Computed values

crystal, space group, system, theory, computed band-gap energy [eV], experiment
La6MoO12, "R-3, no. 148", "+1.5% biaxial strain in the (10-10) plane, other dimensions held", DFT-HSE06, 3.78, -
AlB2, P6/mmm, -, DFT-HSE06, 0.00, -
Ga3NPSb, "P3m1, no. 156", at 4 GPa, DFT-HSE06, 0.00, -
CoGe, "P6/mmm, no. 191", -, HISS, 0.00, "CoGe (P213): band gap 0 eV (metallic, no gap)"
In5GaP4Sb2, "C222, no. 21", +1% uniaxial strain along [010], B1WC, 0.55, -
TiPdCuIn, "F-43m, no. 216", -, HISS+SOC, 0.00, -
Y3Ir2Cu, "P4/mmm, no. 123", -, DFT-HSE06, 0.00, -
ZnAl2Se4, "P-42m, no. 111", +1.5% uniaxial strain along [110], DFT-HSE06, 2.95, "ZnAl2Se4 (I-4): band gap 3.52 eV (at 13 K, by optical spectroscopy, on a single crystal)"
Sb2S3, "P21/c, no. 14", +1.6% biaxial strain in the (010) plane, HISS+SOC, 2.61, "unstrained Sb2S3 (orthorhombic, Pnma): band gap 1.72 eV (298 K, direct)"
GaB2NAs2, "P3m1, no. 156", at 3 GPa, PBE0, 1.65, -
ordered Mg0.75Zn0.25O, "P3m1, no. 156", +1.5% biaxial strain in the (0001) plane, mBEEF, 2.89, -
AlB3P4, "Cm, no. 8", +0.8% biaxial strain in the (010) plane, DFT-HSE06, 1.17, -
CaAu2, Imma, -, DFT-r2SCAN, 0.00, -
SnSiO4, Cmmm, at 5 GPa, DD-r²SCANH, 5.66, -
zinc-blende BP, "F-43m, no. 216", -, BLYP, 1.56, "band gap 2.1 eV (zincblende, 300 K)"
ordered Sr0.5Ca0.5O, "R-3m, no. 166", -1.5% biaxial strain in the (11-20) plane, DFT-HSE06, 4.87, -